{"formula": "PdTiHf5Sb", "sg": "Pmm2", "xc": "HISS", "volume [Å³ per atom]": 20}
{"formula": "Ge9C", "sg": "R3m", "xc": "DFT (PBEsol)", "volume [Å³ per atom]": 21}
{"formula": "rocksalt cadmium sulphide", "sg": "Fm-3m", "experiment": "CdS (F-43m): volume = 24.81 Å³/atom (diffraction)", "xc": "r2SCAN+rVV10", "volume [Å³ per atom]": 20}
{"formula": "CuRh3", "sg": "I4/mmm", "xc": "PET-OMat-S (machine-learned potential)", "volume [Å³ per atom]": 14}
{"formula": "Cu2HgSiTe3S", "sg": "Cm", "xc": "HSE06 hybrid DFT", "volume [Å³ per atom]": 26}
{"formula": "Al3GaBAs5", "sg": "R3m", "xc": "PET-OMAD-S+D3(BJ) (machine-learned potential)", "volume [Å³ per atom]": 20}
{"formula": "Cu2Ir4ZrHf5", "sg": "C2/m", "xc": "DFT (PBEsol)", "remark": "doubtful: it relaxed to a cell whose proportions differ from the given one's by over 8%", "volume [Å³ per atom]": 17}
{"formula": "IrRu3", "sg": "P6_3/mmc", "xc": "DFT (PBEsol)", "volume [Å³ per atom]": 13}
{"formula": "AlZnAgSc", "sg": "F-43m", "xc": "DFT (PBEsol)", "volume [Å³ per atom]": 17}
{"formula": "SnHgPb2Te2Se2", "sg": "P2/m", "xc": "r2SCAN meta-GGA", "volume [Å³ per atom]": 30}
{"formula": "NiYGeSi", "sg": "Cmcm", "xc": "r2SCAN meta-GGA", "volume [Å³ per atom]": 17}
{"formula": "Pt2Nb", "sg": "Immm", "experiment": "volume = 15.60 Å³/atom (diffraction)", "xc": "DFT (PBEsol)", "volume [Å³ per atom]": 16}
{"formula": "Au8CuTi", "sg": "C2/m", "xc": "EAM (force field)", "volume [Å³ per atom]": 17}
{"formula": "Bi2Ni2SrBa3O12", "sg": "P-4m2", "xc": "r2SCAN meta-GGA", "volume [Å³ per atom]": 13}
{"formula": "Sc3LaH4I8", "sg": "Imm2", "xc": "r2SCAN+D3(BJ)", "volume [Å³ per atom]": 25}
{"formula": "GdRhSi", "sg": "Pnma", "xc": "SevenNet-l3i5 (machine-learned potential)", "volume [Å³ per atom]": 19}